At the r2SCAN level, Ga5InSb6 (space group R3) ((0001) biaxial strain, ε_∥ = +2%, ε_⊥ = 0) (remark: without LO-TO splitting) shows a top optical phonon of 207 cm-1.
According to PBEsol, Al3As2P (space group P6_3mc) (uniaxial strain ε = -3% along [1-100]) (remark: without LO-TO splitting) has a top optical phonon of 451 cm-1.
According to PET-OMat-S (machine-learned potential), AlCo7 (space group Fm-3m) (remark: without LO-TO splitting) has a top optical phonon of 364 cm-1.
At the PBEsol level, CaTi2O4-type Al2MgO4 (remark: without LO-TO splitting) shows a top optical phonon of 786 cm-1. In experiments on Al2MgO4 (cubic spinel, Fd-3m), the highest zone-centre phonon is 768 cm⁻¹ (single crystal, confocal Raman).
According to PBEsol, Cd2MgO7Zn4 (space group Cm) (remark: without LO-TO splitting) has a top optical phonon of 528 cm-1.
At the PBEsol level, Mg2SiO4 (space group Fd-3m) (+2% biaxial strain in the (110) plane) (remark: without LO-TO splitting) shows a top optical phonon of 788 cm-1. Measurements on unstrained Mg2SiO4 (spinel, Fd-3m) find a highest zone-centre phonon of 837 cm⁻¹ (powder, micro-Raman).
At the PBEsol level, Hf4Cr (space group I4/m) (at 6 GPa) (remark: without LO-TO splitting) shows a top optical phonon of 231 cm-1.
At the PBEsol level, AsBiMo (space group C2/m) (remark: without LO-TO splitting) shows a top optical phonon of 270 cm-1.
At the Stillinger-Weber (force field) level, CdHg2STe3Zn (space group Amm2) (remark: without LO-TO splitting) shows a top optical phonon of 343 cm-1.
At the PBEsol level, AgCuO2 (space group C2/m) (remark: without LO-TO splitting) shows a top optical phonon of 588 cm-1.
At the r2SCAN level, IPSr2 (space group P-3m1) (remark: without LO-TO splitting) shows a top optical phonon of 243 cm-1.
At the PBEsol level, BIr2NiSc (space group P4/mmm) (remark: without LO-TO splitting) shows a top optical phonon of 660 cm-1.